Computed values

compound, symmetry, case, experiment, functional, remark, formation energy [eV/atom]
NaInSe2, #166, -, -, vdW-DF3-opt2, -, -0.81
monoclinic MoO2, #14, geometry optimized at the r²SCAN+U level, formation enthalpy -140 kcal/mol (298 K), RPA, from bcc Mo and O₂ molecules, -1.81
spinel CdIn2O4, Fd-3m, -, -, PBE0, -, -1.52
HfAu, #129, -, -, "MACE-MPA-0 (a learned potential that was trained on PBE), at its own relaxed structure and not DFT's", -, -0.55
PrPt, #62, -, "PrPt (Cmcm): formation enthalpy -206.9 kJ/mol, or -1.072 eV/atom (298 K, high temperature calorimetry)", PBE+D3, -, -1.04
B2 ScPd, -, -, "formation enthalpy -179 kJ/mol, or -0.926 eV/atom", optB86b-vdW, -, -0.92
rock-salt LiCl, #225, -, formation enthalpy -405 kJ/mol (298 K), r²SCAN0, -, -2.11
CsCdInTe3, C2/c, -, -, PBE+D3, -, -0.59
ilmenite NiTiO3, R-3, -, formation enthalpy -1202.4 kJ/mol (298 K), vdW-DF3-opt2, -, -2.27
A15 Nb3Au, -, -, -, vdW-DF2, -, -0.03
BeAlSiO4(OH), P21/c, -, "formation enthalpy -2533 kJ/mol, or -2.9169 eV/atom (euclase, 298 K)", HSE, -, -2.68
gamma'-MoC, -, -, MoC (phase not stated): formation enthalpy -8.368 kJ/mol (298 K), vdW-DF-cx, -, -0.03